Calculations on orthorhombic MgZr2O5 (space group Cmcm) with DFT-HSE06 yield a calculated minimum direct band gap of 6.23 eV, a ρ_calc of 4.44 g/cm3 and an energy above the convex hull of competing phases of 32 meV per atom.

With DFT-r2SCAN, we obtain for orthorhombic Ba5NiCu4 (space group Cmcm) a formation enthalpy of 0.03 eV atom⁻¹.

Calculations on rhombohedral B9C3N8 (space group R-3m) with mBJ yield a calculated E_g^dir − E_g (mBJ) of 0.19 eV.

Calculations on the orthorhombic UNi2Zn3(101) surface (space group Imm2) with RPBE (remark: on the Zn side of (101), nearest to U and Zn) yield a RPBE energy barrier for dissociative chemisorption of N2(g) of 1.19 eV.

With r²SCAN+rVV10, we obtain for Mg3In2AlP3Se3 (space group Pmn21) a V/N of 24.9 A^3/atom.

Calculations on BaCaN (space group F-43m) with r²SCAN+rVV10 yield a surface energy for the energetically favored orientation and termination of 0.38 J/m2.

With DFT-r2SCAN, we obtain for trigonal Ti3Cu16O (space group P-3) a formation enthalpy of -0.26 eV atom⁻¹.

Calculations on chromatite (CaCrO4) with r²SCAN+U yield a calculated minimum direct band gap of 2.60 eV.

Calculations on SnCl4·3H2O (space group P21/c) with r²SCAN+rVV10 yield a magnetic moment per atom of 0.00 μB per atom.

With r²SCAN+rVV10, we obtain for Cs10ICl9 (space group P4/mmm) a shear modulus of elasticity of 12 GPa and a Young's modulus of 31 GPa.

In the lab, SrGa2Te4 (I4/mcm) shows a band gap of 0.93 eV (powder, 295 K, diffuse reflectance). Calculations on tetragonal SrGa2Te4 (space group P4/nbm) with DFT-HSE06 yield a calculated minimum direct band gap of 0.92 eV.

Calculations on the orthorhombic Tb3Ir2Ge3(001) surface (space group Cmcm) with RPA, on RPBE's structures yield a CO adsorption energy (RPA) of -1.58 eV.

Calculations on a neutral cadmium vacancy (V_Cd) in orthorhombic Cs2HgCd2Te4 (space group Ibam) (Cd-rich chemical potentials) with r²SCAN+rVV10 yield a defect formation energy of 1.96 eV.

Calculations on rhombohedral Ni4Ga2Ge5 (space group R-3m) with DFT-r2SCAN yield a V/N of 14.6 A^3/atom.

With r²SCAN+rVV10, we obtain for LiGdGe30Te24Se8 (space group P1) (remark: the magnetic order is undecided) a maximum local magnetic moment of 7.02 μ_B, a J_s of 0.05 T and an energy gain of the FM state over the most stable alternative spin configuration of 0.0 meV per magnetic atom.

Calculations on triclinic AlMo7Si15PO48 (space group P1) with r²SCAN+U (remark: the magnetic order is undecided) yield a magnetic moment per atom of 0.08 μB per atom.